crystal  space group  system  expt.  theory  remark  result
YAlO3  R-3c  -  -  DFT-PBE  -  orientationally averaged effective hole mass (harmonic average) 0.965 m_0
SrCaVO4  I4mm  -  -  DFT-PBE  doubtful: it includes the strain energy of another functional's geometry  enthalpy of formation -2.8 eV/atom
Co<sub>2</sub>In<sub>9</sub>K  #191  biaxial ε<sub>∥</sub> = +1.5%, (10-10) plane  -  DFT-PBEsol  -  theoretical energy band gap 0.0 eV
ScAlN2  P4/mmm  +1.5% shear strain between [100] and [001]  -  DFT-PBEsol  -  orientationally averaged effective hole mass (harmonic average) 0.297 m_0; strain energy per atom 1.409 meV/atom; shearing stress (τ) 3.034 GPa
C<sub>2</sub>Zr<sub>3</sub>  #194  at a pressure of 2 GPa  -  DFT-PBEsol  -  a 3.284 Å; unit-cell parameter c 16.32 Å; mass density 6.486 g/cm3; mean nearest-neighbour (NN) spacing 2.251 Å; minimum distance from C to its nearest neighbors 2.225 Å; longest C–neighbour distance in the first coordination sphere 2.356 Å
W4Mn2B  Fd-3m  -  -  DFT-PBE  -  a 11.47 Å
In2AlPSb2  P3m1  at 2 GPa  -  RPBE  -  cell volume per atom 31 Å3/atom
P<sub>2</sub>SrZn<sub>2</sub>  #164  -  optical gap = 1.7 eV (an indirect gap, at an unstated temperature, from a diffuse-reflectance Tauc plot, on a powder)  DFT-HSE06  -  theoretical energy band gap 1.5 eV
AsInPSb  #25  -  -  DFT-PBE  -  enthalpy of formation 0.0 eV/atom
H<sub>6</sub>K<sub>2</sub>Pt  #225  biaxial ε<sub>∥</sub> = +1.2%, (110) plane  -  DFT-PBE  -  strain energy per atom -0.031 meV/atom; average in-plane stress (tensile positive) 0.373 GPa
ordered Al<sub>0.5</sub>Ga<sub>0.5</sub>Sb  #115  -  -  DFT (LDA)  -  cell volume per atom 28 Å3/atom
Er2CoGa3  No. 194  -  -  DFT-PBE  -  cell volume per atom 19 Å3/atom